Ca5MgTi6O18 (Pmc21) was studied in HSE, where its calculated E_gap equals 4.0 eV.

Bi2InPSe3 (R3m) was studied in HSE, where its calculated E_gap equals 1.1 eV.

Within DD-r²SCANH with spin-orbit coupling, orthorhombic B2 Cs1 O6 Ta1 (Pmn2_1, no. 31) is found to have a calculated E_gap of 6.6 eV.

hexagonal Ac1 I1 (P6_3/mmc, no. 194) was studied in r²SCAN+rVV10, where its calculated E_gap equals 0.0 eV.

Within G0W0 with spin-orbit coupling, trigonal Ba1 H1 N1 Sr1 (P3m1, no. 156) is found to have a calculated E_gap of 2.8 eV.

monoclinic As1 Ge1 Mo1 (C2/m, no. 12) was studied in r²SCAN+rVV10, where its calculated E_gap equals 0.0 eV.

orthorhombic Ba2 Bi1 Br1 Cl6 (Immm, no. 71) was studied in HSE, where its calculated E_gap equals 3.0 eV.

Within HSE, BaIn2Te4 (I422) is found to have a calculated E_gap of 1.6 eV.

orthorhombic Cu1 P1 S1 Si1 (Pca2_1, no. 29) was studied in an optimally tuned hybrid with spin-orbit coupling, where its calculated E_gap equals 1.9 eV.

monoclinic Mo1 O7 Te1 Zn2 (P2_1, no. 4) was studied in HSE, where its calculated E_gap equals 4.8 eV.

orthorhombic titania (Pnma, no. 62) was studied in DD-r²SCANH, where its calculated E_gap equals 4.2 eV. Experimentally, TiO2 (anatase, I41/amd) has a band gap of 3.2 eV.

Within r²SCAN, BaTl4 (I4/mmm) is found to have a calculated E_gap of 0.0 eV.